1. Al$_5$InSb$_6$ (Pm), -0.5% biaxial strain in the (001) plane: DFT (PBEsol) maximum first-shell bond length around antimony 2.802 Å, strain along the (001) plane normal 0.280 %
2. FeMn$_4$Ni$_3$ (Pmmm): DFT (PBEsol) a 2.909 Å, length of lattice vector b 3.986 Å, c-axis lattice parameter 7.970 Å, ρ 8.117 g cm⁻³, mean NN distance 2.453 Å, shortest Ni–X distance (X in the first shell) 2.464 Å
3. CoCuRhTi (Pmmm): mBEEF (remark: doubtful: it includes the strain energy of another functional's geometry) E$_{form}$ -0.4 eV/atom
4. AlInO$_6$W (P$\bar{3}$1c), -1.2% biaxial strain in the (11-20) plane: DFT (PBEsol) (remark: doubtful) reciprocal of the direction-averaged inverse hole effective mass 1.669 m0
5. In5BP4Sb2 (Pm): DFT (r2SCAN) E$_{form}$ -0.2 eV/atom
6. NbSe$_2$Te$_2$Ti (P3m1): SCAN density of states within about 0.2 eV of the Fermi energy 0.573 states/eV per atom
7. C$_{11}$H$_8$BrN$_3$O (P$\bar{1}$), at 1 GPa: PET-OMat-S+D3(BJ) (machine-learned potential) volume 10 Å³ per atom; vs measured: C11H8BrN3O (P-1) at ambient pressure: volume = 10.68 Å³/atom (120 K, diffraction)
8. Al$_5$PdY (P4/mmm), +1% uniaxial strain along [100], other dimensions held: hybrid DFT (HSE06) density of states within about 0.2 eV of the Fermi energy 0.273 states/eV per atom, E(ε) − E(0) 1.212 meV per atom, σ (uniaxial, tension positive) 1.987 GPa
9. Hf$_2$SSe$_5$ (Pm): HSE06+D3(BJ) calculated minimum direct band gap 1.339 eV
10. Ba$_2$LuO$_6$W (P4/mmm), -1% uniaxial strain along [100]: DFT (r2SCAN) volume 15 Å³ per atom
11. Au$_3$Ni$_4$ (C2/m): DFT (PBEsol) net spin moment 0.2 μ_B/atom
12. Br$_2$CdI$_4$InRb (C2), -0.75% biaxial strain in the (001) plane: hybrid DFT (HSE06) a 7.268 Å, length of lattice vector b 13.08 Å, c-axis lattice parameter 8.172 Å, ρ 4.202 g cm⁻³, mean NN distance 2.895 Å, shortest I–X distance (X in the first shell) 2.911 Å
13. YRh2GaGe (P4/nmm): MACE-MPA-0 (machine-learned potential) (remark: without LO-TO splitting) ω$_{max}$(Γ) 243 cm^-1
14. WCo2 (C2/m): SCAN+rVV10 (remark: doubtful: it includes the strain energy of another functional's geometry) E$_{form}$ 0.2 eV/atom
15. C10Br8 (P21/c): r2SCAN+D4 (remark: doubtful: it relaxed to a cell whose proportions differ from the given one's by over 8%) volume 21 Å³ per atom; vs measured: C10Br8 (Pbcn): volume = 20.44 Å³/atom (100 K, diffraction)
16. AsBiTe$_3$ (P2$_1$/m): SCAN+rVV10 volume 32 Å³ per atom
17. Fe$_2$Mn$_3$Ni$_2$Rh (R3m): PET-OMat-S (machine-learned potential) bulk modulus K 117 GPa
18. Al$_5$CoCu$_2$NiRu (Amm2), -2.4% uniaxial strain along [001]: hybrid DFT (HSE06) net spin moment 0.1 μ_B/atom
19. Hf4NiAs (P4/mcc): hybrid DFT (HSE06) calculated energy gap 0.0 eV
20. Hf$_2$NPd (Cmcm): hybrid DFT (HSE06) E$_{form}$ -1.3 eV/atom
21. cubic Sr₂NbIrO₆ (No. 225): DFT (PBEsol) (remark: doubtful) electron effective mass m* 0.38 m0
22. Ir$_5$Mn$_2$RhZr$_8$ (Cm): DFT (PBEsol) density of states within about 0.4 eV of the Fermi energy 0.850 states/eV per atom, spin polarization around the Fermi energy -23.26 %, highest spin moment of any atom 2.669 Bohr magnetons
23. CSc$_3$Zn (Cmcm): hybrid DFT (HSE06) calculated energy gap 0.0 eV
24. AlGa$_2$N$_3$ (P3m1), +1% biaxial strain in the (0001) plane: PET-OMat-S (machine-learned potential) E(ε) − E(0) 2.888 meV per atom, mean in-plane stress (negative in compression) 4.023 GPa